{"compound": "AlFePt", "space_group": "No. 63", "method": "r²SCAN", "plasma energy ħω_p [eV]": 5.25, "RMS Fermi velocity [×10⁵ m/s]": 6.21, "ρλ [×10⁻¹⁶ Ω m²]": 12.9, "lowest Drude plasma frequency [eV]": 3.71, "maximum plasma frequency [eV]": 6.46, "figure of merit ρλ along the optimal transport axis [×10⁻¹⁶ Ω m²]": 8.97}
{"compound": "GeInPt", "space_group": "No. 129", "method": "r²SCAN", "plasma energy ħω_p [eV]": 5.83, "RMS Fermi velocity [×10⁵ m/s]": 8.81, "ρλ [×10⁻¹⁶ Ω m²]": 13.3, "lowest Drude plasma frequency [eV]": 5.32, "maximum plasma frequency [eV]": 6.06, "figure of merit ρλ along the optimal transport axis [×10⁻¹⁶ Ω m²]": 12.4}
{"compound": "LaMg2Ag2Sn2", "space_group": "R-3m", "method": "r²SCAN", "plasma energy ħω_p [eV]": 4.04, "RMS Fermi velocity [×10⁵ m/s]": 7.10, "ρλ [×10⁻¹⁶ Ω m²]": 23.0, "lowest Drude plasma frequency [eV]": 3.97, "maximum plasma frequency [eV]": 4.16, "figure of merit ρλ along the optimal transport axis [×10⁻¹⁶ Ω m²]": 20.6}
{"compound": "Zr2BiTe", "space_group": "P21/c", "method": "r²SCAN+rVV10", "plasma energy ħω_p [eV]": 2.14, "RMS Fermi velocity [×10⁵ m/s]": 2.69, "ρλ [×10⁻¹⁶ Ω m²]": 30.8, "lowest Drude plasma frequency [eV]": 1.63, "maximum plasma frequency [eV]": 2.64, "figure of merit ρλ along the optimal transport axis [×10⁻¹⁶ Ω m²]": 22.0}
{"compound": "Sc4Mg3In2", "space_group": "P-3m1", "method": "r²SCAN", "plasma energy ħω_p [eV]": 2.25, "RMS Fermi velocity [×10⁵ m/s]": 3.12, "ρλ [×10⁻¹⁶ Ω m²]": 31.3, "lowest Drude plasma frequency [eV]": 2.18, "maximum plasma frequency [eV]": 2.37, "figure of merit ρλ along the optimal transport axis [×10⁻¹⁶ Ω m²]": 28.9}
{"compound": "AsLa2Se", "space_group": "No. 166", "method": "r²SCAN+rVV10", "plasma energy ħω_p [eV]": 4.19, "RMS Fermi velocity [×10⁵ m/s]": 7.09, "ρλ [×10⁻¹⁶ Ω m²]": 20.4, "lowest Drude plasma frequency [eV]": 4.14, "maximum plasma frequency [eV]": 4.29, "figure of merit ρλ along the optimal transport axis [×10⁻¹⁶ Ω m²]": 19.3}
{"compound": "BaMg6", "space_group": "No. 62", "method": "r²SCAN", "plasma energy ħω_p [eV]": 2.50, "RMS Fermi velocity [×10⁵ m/s]": 3.95, "ρλ [×10⁻¹⁶ Ω m²]": 34.3, "lowest Drude plasma frequency [eV]": 2.21, "maximum plasma frequency [eV]": 2.81, "figure of merit ρλ along the optimal transport axis [×10⁻¹⁶ Ω m²]": 27.9}
{"compound": "MgZn7Ga12", "space_group": "R-3", "method": "r²SCAN", "plasma energy ħω_p [eV]": 5.98, "RMS Fermi velocity [×10⁵ m/s]": 8.40, "ρλ [×10⁻¹⁶ Ω m²]": 12.4, "lowest Drude plasma frequency [eV]": 5.86, "maximum plasma frequency [eV]": 6.04, "figure of merit ρλ along the optimal transport axis [×10⁻¹⁶ Ω m²]": 12.1}
{"compound": "Au2Pd9Y", "space_group": "No. 123", "method": "r²SCAN", "plasma energy ħω_p [eV]": 4.23, "RMS Fermi velocity [×10⁵ m/s]": 3.47, "ρλ [×10⁻¹⁶ Ω m²]": 12.2, "lowest Drude plasma frequency [eV]": 3.89, "maximum plasma frequency [eV]": 4.39, "figure of merit ρλ along the optimal transport axis [×10⁻¹⁶ Ω m²]": 11.8}
{"compound": "EuH6Pt2", "space_group": "No. 123", "method": "r²SCAN", "plasma energy ħω_p [eV]": 5.47, "RMS Fermi velocity [×10⁵ m/s]": 6.88, "ρλ [×10⁻¹⁶ Ω m²]": 12.2, "lowest Drude plasma frequency [eV]": 5.02, "maximum plasma frequency [eV]": 5.68, "figure of merit ρλ along the optimal transport axis [×10⁻¹⁶ Ω m²]": 11.9}
{"compound": "OsTaZr", "space_group": "No. 74", "method": "r²SCAN", "plasma energy ħω_p [eV]": 4.01, "RMS Fermi velocity [×10⁵ m/s]": 3.86, "ρλ [×10⁻¹⁶ Ω m²]": 12.9, "lowest Drude plasma frequency [eV]": 3.33, "maximum plasma frequency [eV]": 4.52, "figure of merit ρλ along the optimal transport axis [×10⁻¹⁶ Ω m²]": 10.4}
{"compound": "Fe2C", "space_group": "Pnnm", "method": "r²SCAN", "plasma energy ħω_p [eV]": 3.85, "RMS Fermi velocity [×10⁵ m/s]": 3.19, "ρλ [×10⁻¹⁶ Ω m²]": 11.8, "lowest Drude plasma frequency [eV]": 3.45, "maximum plasma frequency [eV]": 4.30, "figure of merit ρλ along the optimal transport axis [×10⁻¹⁶ Ω m²]": 10.2}
{"compound": "Ni6B2P", "space_group": "Immm", "method": "r²SCAN", "plasma energy ħω_p [eV]": 3.53, "RMS Fermi velocity [×10⁵ m/s]": 3.08, "ρλ [×10⁻¹⁶ Ω m²]": 12.9, "lowest Drude plasma frequency [eV]": 3.16, "maximum plasma frequency [eV]": 3.84, "figure of merit ρλ along the optimal transport axis [×10⁻¹⁶ Ω m²]": 10.9}
{"compound": "Fe5Ir", "space_group": "Cmmm", "method": "r²SCAN", "plasma energy ħω_p [eV]": 5.37, "RMS Fermi velocity [×10⁵ m/s]": 4.86, "ρλ [×10⁻¹⁶ Ω m²]": 10.5, "lowest Drude plasma frequency [eV]": 5.28, "maximum plasma frequency [eV]": 5.51, "figure of merit ρλ along the optimal transport axis [×10⁻¹⁶ Ω m²]": 8.80}
{"compound": "Ni5Cu3", "space_group": "Cmmm", "method": "r²SCAN", "plasma energy ħω_p [eV]": 5.84, "RMS Fermi velocity [×10⁵ m/s]": 4.32, "ρλ [×10⁻¹⁶ Ω m²]": 8.06, "lowest Drude plasma frequency [eV]": 5.76, "maximum plasma frequency [eV]": 5.96, "figure of merit ρλ along the optimal transport axis [×10⁻¹⁶ Ω m²]": 7.49}
{"compound": "Sr2Rh2As", "space_group": "C2/c", "method": "r²SCAN", "plasma energy ħω_p [eV]": 1.56, "RMS Fermi velocity [×10⁵ m/s]": 3.57, "ρλ [×10⁻¹⁶ Ω m²]": 80.3, "lowest Drude plasma frequency [eV]": 1.14, "maximum plasma frequency [eV]": 2.00, "figure of merit ρλ along the optimal transport axis [×10⁻¹⁶ Ω m²]": 53.9}
{"compound": "IrPd5Te12", "space_group": "No. 12", "method": "r²SCAN+rVV10", "plasma energy ħω_p [eV]": 2.81, "RMS Fermi velocity [×10⁵ m/s]": 4.35, "ρλ [×10⁻¹⁶ Ω m²]": 31.4, "lowest Drude plasma frequency [eV]": 2.48, "maximum plasma frequency [eV]": 3.09, "figure of merit ρλ along the optimal transport axis [×10⁻¹⁶ Ω m²]": 28.0}
{"compound": "S2Ta", "space_group": "No. 194", "method": "r²SCAN+rVV10", "plasma energy ħω_p [eV]": 2.13, "RMS Fermi velocity [×10⁵ m/s]": 2.54, "ρλ [×10⁻¹⁶ Ω m²]": 31.0, "lowest Drude plasma frequency [eV]": 0.78, "maximum plasma frequency [eV]": 2.55, "figure of merit ρλ along the optimal transport axis [×10⁻¹⁶ Ω m²]": 21.6, "experimental value": "plasma energy = 2.98 eV (roughly, in the basal plane, from the integrated optical conductivity, on a single crystal)"}
{"compound": "EuNi2P4", "space_group": "Fddd", "method": "r²SCAN", "plasma energy ħω_p [eV]": 2.32, "RMS Fermi velocity [×10⁵ m/s]": 2.86, "ρλ [×10⁻¹⁶ Ω m²]": 27.7, "lowest Drude plasma frequency [eV]": 1.90, "maximum plasma frequency [eV]": 2.72, "figure of merit ρλ along the optimal transport axis [×10⁻¹⁶ Ω m²]": 20.2}
{"compound": "Hf2NbCo2", "space_group": "Immm", "method": "r²SCAN", "plasma energy ħω_p [eV]": 3.84, "RMS Fermi velocity [×10⁵ m/s]": 3.35, "ρλ [×10⁻¹⁶ Ω m²]": 12.0, "lowest Drude plasma frequency [eV]": 3.40, "maximum plasma frequency [eV]": 4.37, "figure of merit ρλ along the optimal transport axis [×10⁻¹⁶ Ω m²]": 9.23}
{"compound": "AlO2Rh", "space_group": "No. 194", "method": "r²SCAN", "plasma energy ħω_p [eV]": 5.60, "RMS Fermi velocity [×10⁵ m/s]": 5.02, "ρλ [×10⁻¹⁶ Ω m²]": 10.2, "lowest Drude plasma frequency [eV]": 1.09, "maximum plasma frequency [eV]": 6.82, "figure of merit ρλ along the optimal transport axis [×10⁻¹⁶ Ω m²]": 7.08}
{"compound": "GeNi2Ti", "space_group": "No. 194", "method": "r²SCAN", "plasma energy ħω_p [eV]": 3.17, "RMS Fermi velocity [×10⁵ m/s]": 2.38, "ρλ [×10⁻¹⁶ Ω m²]": 14.5, "lowest Drude plasma frequency [eV]": 2.09, "maximum plasma frequency [eV]": 3.60, "figure of merit ρλ along the optimal transport axis [×10⁻¹⁶ Ω m²]": 12.4}
{"compound": "AgAuMg3", "space_group": "No. 221", "method": "r²SCAN", "plasma energy ħω_p [eV]": 6.73, "RMS Fermi velocity [×10⁵ m/s]": 10.3, "ρλ [×10⁻¹⁶ Ω m²]": 11.6}
{"compound": "Co2GePY", "space_group": "No. 107", "method": "r²SCAN", "plasma energy ħω_p [eV]": 4.51, "RMS Fermi velocity [×10⁵ m/s]": 5.20, "ρλ [×10⁻¹⁶ Ω m²]": 13.0, "lowest Drude plasma frequency [eV]": 3.88, "maximum plasma frequency [eV]": 5.57, "figure of merit ρλ along the optimal transport axis [×10⁻¹⁶ Ω m²]": 9.09}